Calculated properties

crystal & symmetry & system & theory & remark & result & experiment \\
\hline
ordered Cu₂Mg₀.₀₆₂₅Hg₀.₉₃₇₅O₄ & I-4 & - & r²SCAN+U & - & mass density 8.22 g/cm^3; E_compound − E_competing phases 66 meV atom⁻¹ & - \\
Cu2 Y2 Zn1 & Immm & - & DFT-r2SCAN & - & bulk modulus B0 79 GPa & - \\
Cu1 Nd2 Sn6 & Cmmm & (151) surface & DFT-r2SCAN & - & surface energy σ 0.81 J m⁻² & - \\
Ca2HfO4 & Pbca & - & G0W0 from r²SCAN (with r²SCAN's spin-orbit coupling added) & - & minimum vertical band gap from one-shot GW with spin-orbit coupling 6.98 eV; computed Eg,dir − Eg (G0W0+SOC) 0.08 eV & - \\
C1 N2 O1 S2 & P2₁2₁2₁ & - & DFT-HSE06 & - & computed smallest valence-to-conduction band separation at the same k-point 3.48 eV & - \\
LaNi2Ga5 & Immm & (001) surface, no spin & DFT-r2SCAN & - & surface energy σ 1.31 J m⁻² & - \\
θ-tantalum nitride & - & (30-31) surface & DFT-PBEsol & - & surface energy σ 3.22 J m⁻² & - \\
F48 Rh1 Ru8 Sr7 & P1 & - & DFT-r2SCAN & - & bulk modulus B0 31 GPa & - \\
PbIBr2 & C2/m & - & optB86b-vdW & - & computed energy gap 1.52 eV & - \\
ordered PbZr₀.₇₅Ti₀.₂₅O₃ & Pm & - & DFT-r2SCAN & - & mass density 7.84 g/cm^3; E_compound − E_competing phases 31 meV atom⁻¹; cohesive energy Ec 6.02 eV/atom & - \\
Zn₂SiO₄ (zinc silicate) & Pbca & - & G0W0 with the Bethe-Salpeter equation (from r²SCAN) & - & computed G0W0+BSE optical gap 5.10 eV; lowest zero-momentum exciton energy EX (G0W0/BSE) 5.10 eV; computed electron–hole binding energy counted in the optical gap E_opt 0.52 eV & Zn2SiO4 (willemite, R-3): band gap = 5.4 eV \\
Mn1 Pd3 Te8 & C2/m & - & r²SCAN+rVV10 & - & formation energy from the elements -0.35 eV/atom & - \\
cubic scandium oxide & - & - & r²SCAN+rVV10 & - & mass density 3.88 g/cm^3; E_compound − E_competing phases -886 meV atom⁻¹; cohesive energy Ec 7.31 eV/atom & density = 3860 kg/m³ (cubic), cohesive energy = 7.03 eV per atom (with the zero-point motion left in, extrapolated to 0 K, from enthalpies of formation and atomisation) \\
ScInTe3 & Cmc21 & - & rev-vdW-DF2 & - & mass density 5.49 g/cm^3; E_compound − E_competing phases 23 meV atom⁻¹ & - \\
LiAlO₂ (lithium aluminate) & I4₁/amd & - & DFT-r2SCAN & - & formation energy from the elements -2.95 eV/atom & LiAlO2 (P41212): formation enthalpy = -1190 kJ/mol (298 K, Kubaschewski's thermochemical tables) \\
Cr1 Ir2 Zn1 & P4/mmm & - & DFT-r2SCAN & - & formation energy from the elements -0.25 eV/atom & - \\
Mo3N2 & R-3m & - & DFT-PBEsol & - & magnetic moment per atom 0.00 μB/atom & - \\
P1 Pb2 Pd3 & Cmc2₁ & Hᵢ & DFT-r2SCAN & - & binding energy of a single interstitial H atom -0.61 eV; partial atomic volume of a single added H atom 6.9 Å3; total magnetic moment of the cell with one extra H atom relative to the pristine cell 0.00 Bohr magnetons & - \\
Mo1 Na3 O4 & Pmn2₁ & (010) surface & r²SCAN+U+rVV10 & - & surface energy σ 0.40 J m⁻² & - \\
Co1 Tc1 Zr2 & Fm-3m & - & DFT-r2SCAN & - & G-modulus 74 GPa; E 192 GPa & - \\
Pt3 Te8 & R-3 & - & DFT-r2SCAN & - & bulk modulus B0 48 GPa & - \\
Ga3 Ir1 Y2 & Cm & (31-2) surface & r²SCAN+rVV10 & - & surface energy σ 1.46 J m⁻² & - \\
ordered Hf₀.₅Zr₀.₅AgGa & P-6m2 & (11-24) surface & DFT-r2SCAN & - & workfunction 3.96 eV & - \\
Ta₂B (ditantalum boride) & I4/m & (121) surface & DFT-r2SCAN & - & workfunction 4.42 eV & - \\
ZnMoO₄ (zinc molybdate) & C2/m & - & r²SCAN+U+rVV10 & - & mean atomic volume 13.2 Å^3/atom & ZnMoO4 (P-1): volume = 14.27 Å³/atom (diffraction) \\
Y12Si5S28 & P1 & - & DFT-r2SCAN & - & magnetic moment per atom 0.00 μB/atom & - \\
Ag2 Hg1 S1 Sn1 Te3 & Cm & (010) surface & RPBE & relaxed again to an a axis 9% longer than its try's & H adsorption energy (RPBE) 0.49 eV & - \\
CsCl-type ScIr & - & - & DFT-r2SCAN & - & mass density 11.88 g/cm^3; E_compound − E_competing phases -122 meV atom⁻¹; cohesive energy Ec 6.70 eV/atom; D(EF) 0.19 per eV per atom & - \\
Zr7Nb(P2O7)8 & P-1 & - & PBE0 & the magnetic order is undecided & largest local moment 0.49 Bohr magnetons; μ_0M_s 0.01 T & - \\
Si₂N₃H (silicon nitride imide) & Cmc2₁ & - & r²SCAN+rVV10 & - & formation energy from the elements -1.14 eV/atom & - \\
BaMg6Si2 & P4/mmm & - & DFT-r2SCAN & - & formation energy from the elements -0.20 eV/atom & - \\
Ca2 O8 Zr3 & C2/m & (100) surface, atoms: as cut, against: SiC & band alignment (HSE06, as a correction to r²SCAN) & - & HSE06 electron injection barrier from cubic SiC 6.22 eV; HSE06 valence band offset (hole barrier) from cubic SiC -3.05 eV; min(CBO, VBO) relative to cubic SiC (HSE06) -3.05 eV & - \\